Computed values

r²SCAN predicts that Pb₃ZnSTe₃ (Amm2, orthorhombic) has a volume per atom of 32.5 A^3/atom.

r²SCAN predicts that Zr₃Fe (Cmcm, orthorhombic) has a volume per atom of 19.9 A^3/atom. In the lab, it shows a volume of 20.09 Å³/atom (diffraction).

MACE-MPA-0 (machine-learned potential) gives Ag2Ga2GeO6 (C2/m) a volume per atom of 13.3 A^3/atom.

r2SCAN+rVV10 gives ScFeAl2 (P4/mmm) a volume per atom of 15.8 A^3/atom.

rev-vdW-DF2 gives CaMgP2Te6 (R3) a volume per atom of 31.2 A^3/atom.

GGA-PBEsol predicts that MoGa₂SbO₈ (Cmmm, orthorhombic) (remark: not the ground state; doubtful) has a volume per atom of 10.8 A^3/atom.

r²SCAN predicts that CdZn₃SeS₂Te (Imm2, orthorhombic) has a volume per atom of 23.9 A^3/atom.

PET-MAD-S 1.6 (machine-learned potential) predicts that W₃B (Cmcm, orthorhombic) has a volume per atom of 13.3 A^3/atom.